First-principles data

With PBEsol, we obtain for La$_{3}$MnGaSe$_{7}$ [P6$_{3}$, no. 173] (remark: not the ground state) a cell length a of 10.48 Å and a c lattice constant of 6.257 Å. Experimentally, La3MnGaSe7 (P63) has a = 10.589, c = 6.346 Å (293 K, diffraction).
With HSE06, we obtain for a substitutional Cu impurity at the Mg site in BaMgF$_{4}$ [Cmc2$_{1}$, no. 36] (sublattice concentration 1/4) a cell length a of 4.223 Å, a length of lattice vector b of 14.56 Å, a c lattice constant of 5.775 Å, an average distance from the impurity site to the 6 nearest atoms of 2.043 Å and a relative variation of the volume per atom of 0.125 %.
With r2SCAN, we obtain for a substitutional As impurity at the P site (next to 3 Ir and 6 Mg) in MgIrP [P-62m, no. 189] (dopant: As, 5.56%) a cell length a of 6.369 Å, a c lattice constant of 3.767 Å, an average distance from the impurity site to the 9 nearest atoms of 2.660 Å and a relative variation of the volume per atom of 0.896 %.
With PBEsol, we obtain for Au$_{3}$InBi$_{2}$ [C2/m, no. 12] a cell length a of 7.715 Å, a length of lattice vector b of 13.55 Å and a c lattice constant of 5.517 Å.
Calculations on Ca$_{2}$CoSn$_{8}$ [P4/mmm, no. 123] with r2SCAN yield a cell length a of 4.633 Å and a c lattice constant of 12.56 Å.
With r2SCAN, we obtain for CaZn$_{3}$Ge$_{2}$ [C2/m, no. 12] a cell length a of 16.02 Å, a length of lattice vector b of 4.072 Å, a c lattice constant of 7.572 Å, a density of 5.664 g/cm3, an average nearest-neighbor distance of 2.603 Å and a conventional-cell β of 115.1 degrees.
Calculations on Mg$_{5}$Pt$_{6}$In [Immm, no. 71] with r2SCAN yield a cell length a of 4.208 Å, a length of lattice vector b of 7.130 Å, a c lattice constant of 12.63 Å, a density of 12.33 g/cm3, an average nearest-neighbor distance of 2.730 Å and a closest atom–atom distance of 2.719 Å.
Calculations on SrAg$_{2}$SnS$_{2}$Se$_{2}$ [C2, no. 5] with HSE06 yield a cell length a of 10.63 Å, a length of lattice vector b of 7.461 Å, a c lattice constant of 7.038 Å, a density of 5.145 g/cm3, an average nearest-neighbor distance of 2.546 Å and an average bond length from Sr to its 8 closest atoms of 3.332 Å.
Calculations on K substituting for Sr in SrLu2O4 [Fddd] (1 in 4) with r2SCAN yield a cell length a of 9.652 Å, a length of lattice vector b of 9.651 Å, a c lattice constant of 9.667 Å, an average distance from the impurity site to the 4 nearest atoms of 2.480 Å and a relative variation of the volume per atom of 0.822 %.
With PBEsol, we obtain for a substitutional Cd impurity at the Gd site (site 2 of 2) in Gd$_{2}$O$_{3}$ [Ia-3, no. 206] (sublattice concentration 1/16) a cell length a of 10.70 Å, an average distance from the impurity site to the 6 nearest atoms of 2.367 Å and a relative variation of the volume per atom of -0.513 %.
With r2SCAN, we obtain for Y2Sc4Sn3O2 [I4/mmm] a cell length a of 4.381 Å and a c lattice constant of 24.21 Å.
Calculations on a substitutional N impurity at the O site in Rb$_{2}$In$_{2}$As$_{2}$O [C2/m, no. 12] (sublattice concentration 1/4) with r2SCAN yield a cell length a of 13.14 Å, a length of lattice vector b of 4.298 Å, a c lattice constant of 8.128 Å, an average distance from the impurity site to the 2 nearest atoms of 2.114 Å and a relative variation of the volume per atom of 0.722 %.
With r2SCAN, we obtain for Pd$_{4}$Ni$_{4}$Ge$_{5}$Si$_{3}$ [Pm, no. 6] a cell length a of 8.132 Å, a length of lattice vector b of 3.461 Å and a c lattice constant of 8.139 Å.
With r2SCAN, we obtain for MgAu$_{2}$Ga [P6$_{3}$/mmc, no. 194] a cell length a of 4.381 Å, a c lattice constant of 8.701 Å, a density of 11.20 g/cm3, an average nearest-neighbor distance of 2.708 Å and a closest atom–atom distance of 2.648 Å. Measurements on it find a = 4.402, c = 8.54 Å (297 K, X-ray diffraction).
Calculations on Bi2Te3-type In$_{2}$Te$_{3}$ with r2SCAN+rVV10 yield a cell length a of 4.269 Å and a c lattice constant of 29.30 Å. As measured, In2Te3 (R-3m) has a = 4.27, c = 29.65 Å (tetradymite type, high-pressure phase).
With r2SCAN, we obtain for Ni substituting for Pt (4-fold site) in Ca2TaPt3Si4 [C222] (1 in 9) a cell length a of 5.788 Å, a length of lattice vector b of 5.790 Å, a c lattice constant of 10.60 Å, an average distance from the impurity site to the 4 nearest atoms of 2.493 Å and a relative variation of the volume per atom of -0.750 %.
Calculations on Ge substituting for Si in TaIrSi [F-43m] (1 in 16) with r2SCAN yield a cell length a of 5.921 Å, an average distance from the impurity site to the 4 nearest atoms of 2.601 Å and a relative variation of the volume per atom of 0.207 %.
With r2SCAN, we obtain for a substitutional Cd impurity at the Co site in CoNb$_{3}$S$_{6}$ [P6$_{3}$22, no. 182] (sublattice concentration 1/4) a cell length a of 5.781 Å, a c lattice constant of 12.12 Å, an average distance from the impurity site to the 6 nearest atoms of 2.674 Å and a relative variation of the volume per atom of 4.692 %.
Calculations on Ba2SrMgO [P4/mmm] with r2SCAN yield a cell length a of 5.698 Å and a c lattice constant of 5.133 Å.
Calculations on Pb substituting for Si in Ir2Si [Fm-3m] (1 in 8) with r2SCAN yield a cell length a of 5.688 Å, an average distance from the impurity site to the 8 nearest atoms of 2.630 Å and a relative variation of the volume per atom of 4.272 %.
With PBEsol, we obtain for Fe$_{4}$Co$_{3}$NiB$_{4}$ [Amm2, no. 38] a cell length a of 6.978 Å, a length of lattice vector b of 4.158 Å and a c lattice constant of 7.028 Å.
With r2SCAN, we obtain for a substitutional Mn impurity at the Cu site (site 1 of 2) in Cu$_{2}$InAlS$_{3}$Se [P1, no. 1] (sublattice concentration 1/8) a cell length a of 5.491 Å, a length of lattice vector b of 5.516 Å, a c lattice constant of 6.722 Å, an average distance from the impurity site to the 4 nearest atoms of 2.436 Å and a relative variation of the volume per atom of 1.894 %.
With r2SCAN, we obtain for TaNbMo$_{2}$ [Pmmm, no. 47] a cell length a of 3.216 Å, a length of lattice vector b of 4.470 Å and a c lattice constant of 4.640 Å.
Calculations on ZrNbAlC [P-3m1] with r2SCAN yield a cell length a of 3.212 Å and a c lattice constant of 14.25 Å.
With PBEsol, we obtain for La$_{3}$Cu [P4/mmm, no. 123] a cell length a of 3.630 Å and a c lattice constant of 8.504 Å.
With rVV10, we obtain for TiSn$_{4}$S$_{9}$Se [P1, no. 1] a cell length a of 3.704 Å, a length of lattice vector b of 6.920 Å and a c lattice constant of 14.21 Å.
With r2SCAN, we obtain for C substituting for N in BN [F-43m] (1 in 27) a cell length a of 3.620 Å, an average distance from the impurity site to the 4 nearest atoms of 1.577 Å and a relative variation of the volume per atom of 0.589 %.
Calculations on a substitutional Mn impurity at the As site (site 3 of 4) in ZnAs$_{2}$ [P2$_{1}$/c, no. 14] (sublattice concentration 1/16) with r2SCAN yield a cell length a of 9.390 Å, a length of lattice vector b of 7.681 Å, a c lattice constant of 8.048 Å, an average distance from the impurity site to the 4 nearest atoms of 2.618 Å and a relative variation of the volume per atom of 0.884 %.
With r2SCAN, we obtain for a substitutional Cd impurity at the Mg site in Mg$_{2}$Pt$_{6}$B [Fm-3m, no. 225] (sublattice concentration 1/8) a cell length a of 8.097 Å, an average distance from the impurity site to the 12 nearest atoms of 2.890 Å and a relative variation of the volume per atom of 0.542 %.
Calculations on a substitutional I impurity at the Cl site in teepleite (Na$_{2}$H$_{4}$BO$_{4}$Cl) (sublattice concentration 1/4) with r2SCAN yield a cell length a of 7.368 Å, a c lattice constant of 4.813 Å and a relative variation of the volume per atom of 4.406 %.
With PBEsol, we obtain for Ti$_{2}$CoCu [P4mm, no. 99] a cell length a of 3.028 Å and a c lattice constant of 17.51 Å.
Calculations on Cs$_{2}$TeCl$_{4}$I$_{2}$ [I4/mmm, no. 139] with HSE06 yield a cell length a of 8.097 Å, a c lattice constant of 10.82 Å, a density of 3.694 g/cm3, an average nearest-neighbor distance of 2.944 Å and a closest atom–atom distance of 2.546 Å.